Calculated properties

formula & space group & system & observed & method & remark & result \\
\hline
TiS2 (titanium(IV) sulfide) & Pca21, no. 29 & at the lattice parameters of HfS2 & unstrained TiS2 (C6, P-3m1): optical gap = 0.7 eV (298 K, Ti1+xS2, x near 0) & GGA-PBE & - & theoretical band gap 0.4 eV \\
Hf2S3Se & P3m1, no. 156 & - & - & r2SCAN+rVV10 & doubtful: it includes the strain energy of another functional's geometry & ΔH_f -1.6 eV per atom \\
GaTi3N4 & Pm-3m, no. 221 & - & - & rSCAN & - & near-Fermi-level density of states (DOS, window half-width ≈ 0.2 eV) 0.430 states/eV per atom \\
Cd2PI & P3m1 & +3% uniaxial strain along [11-20] & - & LDA & - & E_strained − E_unstrained 3.799 meV per atom; uniaxial normal stress (compression negative) 1.466 GPa \\
Nb2TiVO8 & C2/m & +1.5% shear strain between [010] and [001] & - & GGA-PBEsol & - & net magnetic moment μ 0.2 μB per atom \\
full-Heusler Pd2LiGe & - & - & - & PET-OMat-S (machine-learned potential) & - & volume per atom 14 Å^3/atom \\
NbZr2HfO8 & Pmm2, no. 25 & -0.8% axial strain in the [001] direction & - & GGA-PBEsol & doubtful & near-Fermi-level density of states (DOS, window half-width ≈ 0.4 eV) 0.256 states/eV per atom \\
CO2 (carbon dioxide) & Fd-3m, no. 227 & - & CO2 (Pa-3): volume = 14.82 Å³/atom (150 K, diffraction) & LDA & - & volume per atom 10 Å^3/atom \\
Sn & Fm-3m & - & Sn (I41/amd): volume = 27.05 Å³/atom (diffraction) & GGA-PBE & - & volume per atom 28 Å^3/atom \\
BiFeI & Pmn21, no. 31 & -2.25% axial strain in the [001] direction & - & GGA-PBEsol & - & lattice parameter a 3.766 Å; unit cell dimension b 5.863 Å; c-axis length 6.372 Å; density ρ 9.247 g/cc; avg. NN distance r_NN 2.588 Å; minimum first-shell distance around Bi 2.593 Å \\
AlCu & Pm-3m, no. 221 & at the lattice parameters of NiAl & - & GGA-PBE & - & near-Fermi-level density of states (DOS, window half-width ≈ 0.2 eV) 0.290 states/eV per atom; average Fermi velocity 8.807 10⁵ m/s; elastic tensor component C11 171.2 GPa; elastic tensor component C12 183.6 GPa; elastic tensor component C44 79.84 GPa \\
InCuCo & P3m1, no. 156 & -1% (0001) biaxial strain & - & GGA-PBE & - & near-Fermi-level density of states (DOS, window half-width ≈ 0.2 eV) 0.730 states/eV per atom \\
α-gallium(III) oxide & - & +2% axial strain in the [0001] direction & unstrained Ga2O3 (α, corundum, R-3c): band gap = 5.1 eV & HSE06@PBE & - & theoretical band gap 4.3 eV \\
V3TiO8 & P2/m, no. 10 & - & - & rSCAN & - & near-Fermi-level density of states (DOS, window half-width ≈ 0.4 eV) 0.403 states/eV per atom; spin polarization around the Fermi energy 99.56 %; maximum site-projected spin moment 1.301 Bohr magnetons \\
Sc2InN3 & P-3m1 & -1.2% biaxial strain in the (0001) plane & - & GGA-PBE & - & volume per atom 12 Å^3/atom \\
SnZrS4 & P2/m, no. 10 & - & - & vdW-DF & - & volume per atom 25 Å^3/atom \\
Al2GaAs3 & I-4m2, no. 119 & +2% axial strain in the [001] direction & - & HSE06@PBE & - & theoretical min. direct gap 1.995 eV \\
Zr2LaKO6 & P4/mmm, no. 123 & P = 5 GPa & - & GGA-PBEsol & - & volume per atom 14 Å^3/atom \\
rutile SnO2 & P42/mnm & +2% biaxial strain in the (001) plane, other dimensions held & unstrained SnO2 (rutile, P42/mnm): band gap = 3.7 eV & GGA-PBEsol & doubtful & theoretical band gap 0.7 eV \\
2H-tin(IV) sulfide & P-3m1, no. 164 & -1.6% (0001) biaxial strain & - & LDA & - & E_strained − E_unstrained 5.532 meV per atom; mean in-plane stress σ_∥ (positive = tensile) -2.617 GPa \\
Li6CS & P-6m2, no. 187 & - & - & GGA-PBE & - & elastic tensor component C33 92.08 GPa; elastic tensor component C44 22.36 GPa; VRH Poisson's ratio 0.244; longitudinal acoustic velocity (polycrystalline average) 7.030 km/s; aggregate shear-wave velocity V_S 4.091 km/s; Debye temperature (elastic) 580.0 K \\
Al2Ga3N5 & R3m, no. 160 & +1.5% biaxial strain in (0001), no Poisson relaxation & Al0.4Ga0.6N (alloy, wurtzite, P63mc): band gap = 4.22 eV (film, 295 K, optical transmission) & GGA-PBEsol & - & theoretical band gap 2.2 eV \\
NbPb2ScO6 & Pmm2, no. 25 & [010] axis strained by +1.6%, remaining dimensions unchanged & - & TPSS & doubtful & direction-averaged hole mass m_h (harmonic mean) 0.550 m_e \\
Pb2CuWO6 & I4/m & - & - & PW91 & doubtful: the run may have ended in a false, metastable or unconverged electronic or spin state & near-Fermi-level density of states (DOS, window half-width ≈ 0.2 eV) 0.294 states/eV per atom; maximum site-projected spin moment 0.000 Bohr magnetons \\
GaS (gallium(II) sulfide) & R-3m, no. 166 & - & - & LDA & - & lowest optical-branch frequency at the BZ center (negative for an imaginary mode) 73.03 1/cm \\
GaIn3P4 & I-43m, no. 217 & - & - & GGA-PBE & - & near-Fermi-level density of states (DOS, window half-width ≈ 0.2 eV) 0.403 states/eV per atom \\
Si5Ge3 & P-43m, no. 215 & - & - & GW (G₀W₀@PBE) & - & theoretical min. direct gap 0.908 eV \\
WSSe & P3m1 & - & - & PBE+D3(BJ) & - & volume per atom 19 Å^3/atom \\
WGeSi & C2/m, no. 12 & - & - & PET-OMAD-S (machine-learned potential) & - & ΔH_f -0.2 eV per atom \\
SnNbS2Se2 & P-6m2, no. 187 & P = 6 GPa & - & r2SCAN+rVV10 & - & N(E_F) 0.421 states/eV per atom \\
Pt2CoSi6 & I4/mmm, no. 139 & - & - & GGA-PBE & - & volume per atom 15 Å^3/atom \\
WTiC & P3m1, no. 156 & - & - & GGA-PBE & - & lattice parameter a 3.008 Å; c-axis length 4.833 Å; density ρ 10.68 g/cc; avg. NN distance r_NN 2.122 Å \\